DFT results

Task: estimate the r2SCAN+rVV10 result for neutral Se on the S site (Se_{S}) (site 1 of 5) in Cd7S5Se2 (R3m) (42-atom cell, from the pure elements) (remark: doubtful: it includes the strain energy of another functional's geometry).
Answer: defect formation enthalpy ΔHf 0.12 eV

Task: estimate the GGA-PBE result for CsP4F13 (I-4) (remark: doubtful).
Answer: length of lattice vector a 10.05 angstrom

Task: estimate the MACE-MPA-0 (machine-learned potential) result for ordered CaZn0.5Cd0.5O2 (P-42m).
Answer: GH 21.44 GPa, Hill-averaged Young's modulus 59.04 GPa, largest normal-mode wavenumber at the simulation cell's Brillouin-zone center 445.0 cm^-1, Hill-averaged Poisson ratio 0.377, longitudinal sound velocity vl (polycrystalline) 5.136 km s⁻¹ and polycrystalline transverse sound velocity 2.284 km s⁻¹

Task: estimate the r2SCAN meta-GGA result for ordered LuTa0.5Nb0.5O4 (P2).
Answer: length of lattice vector a 5.065 angstrom, unit-cell parameter b 5.386 angstrom and lattice parameter c 5.253 angstrom

Q: What does DFT-LDA give for the (11-20) surface of ZrBeSi (P63/mmc) (7.4 Å film) (remark: doubtful: it includes the strain energy of another functional's geometry)?
A: The surface formation energy is 2.81 J m-2.

Task: estimate the GGA-PBEsol result for InGa2AlAs4 (Cm) (remark: doubtful: it includes the strain energy of another functional's geometry).
Answer: ΔEf -0.29 eV/atom

Q: What does GGA-PBE give for CuAu-ordered GaAs0.5P0.5?
A: The bulk modulus K is 68 GPa.

Task: estimate the optB88-vdW result for ordered Zr0.5Ti0.5O2 (Pmn21) (remark: doubtful).
Answer: effective mass of electrons 1.82 mₑ

Task: estimate the AM05 result for β-HGaO2 (Pmn21) (remark: doubtful: it includes the strain energy of another functional's geometry).
Answer: ΔEf -1.55 eV/atom
As measured, HGaO2 (Pnma) has a formation enthalpy of -705.1 kJ/mol (powder, from solubility measurements and heat-capacity entropy).

Q: What does r2SCAN meta-GGA give for Y8Bi3SbS6 (P-6m2) (remark: doubtful: it includes the strain energy of another functional's geometry)?
A: The ΔEf is -1.70 eV/atom.

Q: What does GGA-PBEsol give for Nb3CN2 (Immm)?
A: The ΔEf is -1.04 eV/atom.

Task: estimate the GGA-PBEsol result for a Sn substitutional (Sn_{Ge}) in simple cubic Ge (1 in 32).
Answer: electronic density of states near the Fermi level (within about 0.4 eV) 0.465 states/eV per atom

Q: What does SCAN give for a nanosheet of ordered InSe0.5S0.5 (Pm) (1 layer)?
A: The computed direct gap Eg,dir is 2.132 eV.

Task: estimate the PET-OMat-S (machine-learned potential) result for the Ti2VC3 (001) surface (Immm) (9.0 Å film).
Answer: surface formation energy 3.19 J m-2

Task: estimate the PW91 result for the (001) surface of OsO2 (P42/mnm) (9.6 Å film).
Answer: electronic density of states near the Fermi level (within about 0.2 eV) 0.402 states/eV per atom

Q: What does GGA-PBEsol give for neutral Sb on the K site (Sb_{K}) in K2Sb4S7 (C2/c) (26-atom cell, from the pure elements) (remark: doubtful)?
A: The defect formation enthalpy ΔHf is 2.87 eV.

Task: estimate the GGA-PBEsol result for K2PdBr3Cl (Amm2).
Answer: volume per atom 31.8 Å³ per atom

Task: estimate the rigid-ion Morse (force field) result for BaSrZrO4 (Cmcm).
Answer: GH 57.36 GPa, Hill-averaged Young's modulus 147.5 GPa, largest normal-mode wavenumber at the simulation cell's Brillouin-zone center 948.9 cm^-1, Hill-averaged Poisson ratio 0.286, longitudinal sound velocity vl (polycrystalline) 5.907 km s⁻¹ and polycrystalline transverse sound velocity 3.236 km s⁻¹

Task: estimate the GGA-PBEsol result for the LaY3O6 (010) surface (Cm) (3.7 Å film).
Answer: electron affinity 1.84 eV

Task: estimate the SevenNet-0 (machine-learned potential) result for Mg3CdO4 (P3m1).
Answer: θD from elastic constants 419.4 K

Task: estimate the GGA-PBE result for Ca2Be4As3P (Cm).
Answer: longitudinal sound velocity vl (polycrystalline) 6.262 km s⁻¹, polycrystalline transverse sound velocity 3.744 km s⁻¹ and θD from elastic constants 476.7 K

Task: estimate the PET-OMat-S (machine-learned potential) result for the Hf2VC3 (100) surface (C2/m) (13.5 Å film).
Answer: surface formation energy 1.54 J m-2

Q: What does GGA-PBE give for the (10-10) surface of Li3Al2GaO6 (P31m) (4.6 Å film)?
A: The electron affinity is 3.77 eV.

Task: estimate the MACE-MPA-0 (machine-learned potential) result for Si incorporated on the B sublattice (Si_{B}) in Al3BN4 (Cmc21) (1 in 8).
Answer: substitution energy -0.99 eV